{"compound": "CsAuS2", "space_group": "P4/mbm", "method": "r2SCAN", "formation enthalpy [eV per atom]": -0.72}
{"compound": "B2 NiGa", "space_group": "Pm-3m", "method": "LDA", "average volume per atom [Å³ per atom]": 11.5, "experimental value": "volume 12.09 Å³/atom (diffraction)"}
{"compound": "Ga2In2PAs3", "space_group": "Pmm2", "method": "r²SCANh", "calculated band gap Eg [eV]": 0.94}
{"compound": "Zn2Cd2S2SeTe", "space_group": "P-4", "system": "superlattice with 2/2 periodicity", "method": "r2SCAN", "average volume per atom [Å³ per atom]": 25.3}
{"compound": "LaNiGe2", "space_group": "Cmcm", "method": "optB86b-vdW", "calculated band gap Eg [eV]": 0.00}
{"compound": "Sc2Co3Ir3B4", "space_group": "P6/mmm", "system": "superlattice with 2/2 periodicity", "method": "PBEsol", "crystallographic density Dx [g/cm3]": 10.65, "mean nearest-neighbour (NN) spacing [Å]": 2.227, "cell parameter a [Å]": 5.194, "cell parameter along the c axis [Å]": 11.83, "mean interatomic distance between iridium and its 4 nearest neighbouring atoms [Å]": 2.192, "mean interatomic distance between cobalt and its 4 nearest neighbouring atoms [Å]": 2.024}
{"compound": "YLuTa2S8", "space_group": "P2/m", "system": "superlattice with 1/1 periodicity", "method": "SevenNet-0+D3(BJ) (machine-learned potential)", "average volume per atom [Å³ per atom]": 21.9}
{"compound": "Fe2Pt2NiAuCu2", "space_group": "P-4m2", "system": "superlattice with 1/1 periodicity", "method": "PBEsol+SOC", "magnetic moment per atom [μB/atom]": 0.94}